HSE06 gives tetragonal C₂Mg (P4₂/mnm, tetragonal) a lattice constant a of 3.928 Å, a cell length c of 4.948 Å, a density of 2.102 g cm⁻³, a mean nearest-neighbour distance of 1.547 Å and a smallest interatomic separation of 1.242 Å. Experimentally, C2Mg (P42/mnm) has a = 3.934, c = 5.021 Å (powder, diffraction) and a density of 2.1 g/cm³ (tetragonal). r2SCAN predicts that Nb substituting for Ta in θ-TaN (P-6m2) (25% Nb) has a lattice constant a of 2.944 Å, a cell length c of 2.886 Å, an average of the 6 shortest interatomic distances from the doping site of 2.236 Å and a volume change per atom of 0.104 %. r2SCAN predicts that Zn substituting for Sn in YRh3Sn2 (P6mm) (1 in 12) has a lattice constant a of 5.670 Å, a cell length c of 4.194 Å, an average of the 6 shortest interatomic distances from the doping site of 2.635 Å and a volume change per atom of -0.925 %. r2SCAN predicts that an Y_{In} center in chalcopyrite CuInSe₂ (sublattice concentration 1/8) has a lattice constant a of 5.819 Å, a cell length c of 11.74 Å, an average of the 4 shortest interatomic distances from the doping site of 2.726 Å and a volume change per atom of 1.039 %. r2SCAN predicts that rhombohedral Rh₄Sc₂SnZn (R3̄m, rhombohedral) has a lattice constant a of 4.444 Å and a cell length c of 21.80 Å. r2SCAN predicts that RbLiCrO4 (P63) has a lattice constant a of 5.363 Å and a cell length c of 9.196 Å. Experimentally, RbLiCrO4 (P63) has a = 5.471, c = 9.14 Å (diffraction). r2SCAN predicts that a Cl_{Se} center (next to 3 Cr and 1 Mn) in tetragonal AgCr₄MnSe₈ (I4̄m2, tetragonal) (sublattice concentration 1/16) has a lattice constant a of 7.550 Å, a cell length c of 10.68 Å, an average of the 4 shortest interatomic distances from the doping site of 2.628 Å and a volume change per atom of 0.478 %. HSE06 predicts that trigonal HgS₃Zn₂ (P3m1, trigonal) has a lattice constant a of 3.940 Å, a cell length c of 9.751 Å, a density of 5.417 g cm⁻³, a mean nearest-neighbour distance of 2.378 Å and a smallest interatomic separation of 2.334 Å. r2SCAN gives orthorhombic NaO₆Ru₂Sr (Pmc2₁, orthorhombic) a lattice constant a of 7.763 Å, a length of lattice vector b of 5.460 Å and a cell length c of 5.456 Å. r2SCAN gives a Sn_{Nb} center in orthorhombic B₄NbTi₂ (Immm, orthorhombic) (sublattice concentration 1/5) a lattice constant a of 3.067 Å, a length of lattice vector b of 3.345 Å, a cell length c of 13.73 Å, an average of the 12 shortest interatomic distances from the doping site of 2.518 Å and a volume change per atom of 1.312 %. r2SCAN predicts that an Au_{Ag} center (14-fold site) in tetragonal Ag₃La₄Pd (P4/mmm, tetragonal) (sublattice concentration 1/12) has a lattice constant a of 3.764 Å, a cell length c of 15.18 Å, an average of the 14 shortest interatomic distances from the doping site of 3.510 Å and a volume change per atom of -0.280 %. r2SCAN predicts that tetragonal SiS2 (I-42d) has a lattice constant a of 5.554 Å and a cell length c of 8.695 Å. When it is measured, a = 5.42, c = 8.718 Å (diffraction).